Calculated properties

According to LDA, hexagonal YCu₂Al₃ in P6/mmm has a volume of 16 Å³/atom.
According to PBEsol, rhombohedral ordered Sr₀.₅Ca₀.₅O in R3̄m (remark: without LO-TO splitting) has a top optical phonon of 447 cm-1.
In the lab, BaZr0.5Sn0.5O3 (alloy, Pm-3m) shows a band gap of 4.2 eV (UV-vis diffuse reflectance at room temperature). At the LDA level, cubic Ba₂ZrSnO₆ in Fm3̄m shows a calculated band gap of 3.9 eV.
At the r²SCAN level, orthorhombic Zr₄AgAl₃ in Pmmm shows a volume of 19 Å³/atom.
At the r²SCAN level, tetragonal KGaSnS₄ in I4̄ (+1.5% biaxial strain in the (001) plane, other dimensions held) shows a mean distance to the nearest neighbour of 2.438 Å, a shortest distance from K to its first shell of neighbours of 3.158 Å and a longest distance from K to its first shell of neighbours of 3.158 Å.
At the PBEsol level, orthorhombic InAl₃AsBi₃ in Amm2 shows a volume of 31 Å³/atom.
At the r²SCAN level, triclinic Au₂SbAsS₄ in P1 (-3% biaxial strain in the (010) plane) shows a volume of 26 Å³/atom.
At the r²SCAN level, Hg4S3Se in I4/mmm (on the lattice of Cd4S3Se) shows a density of states within about 0.2 eV of the Fermi level of 0.422 states/eV per atom.
At the HSE06 level, trigonal Ni₃AuSn₂ in P3̄m1 shows a bulk modulus of 153 GPa.
At the PBEsol level, Ge3STe2 in Cm (remark: without LO-TO splitting) shows a top optical phonon of 223 cm-1.
At the r²SCAN level, orthorhombic TiAl in Pmma shows a volume of 16 Å³/atom.
According to GAM, chalcopyrite CdGeAs₂ (+1.5% uniaxial strain along [110]) has a lowest optical phonon at the zone centre (negative if imaginary) of 47.69 cm⁻¹.
Experimentally, NbB2 (AlB2 type, P6/mmm) has a band gap of 0 eV (a metal, no gap). According to PBEsol, rhombohedral NbB₂ in R3̄m has a calculated band gap of 0.0 eV.
According to r2SCAN+D3(BJ)-ATM, KSrRhH6 in F-43m has a static permittivity of 8.
At the HSE06+D3(BJ) level, LiSO3F in C2/m (-0.75% biaxial strain in the (001) plane) (remark: without LO-TO splitting) shows a top optical phonon of 1371 cm-1.
According to PBEsol, tetragonal Ni₂Sn in P4/nmm (remark: without LO-TO splitting) has a top optical phonon of 250 cm-1.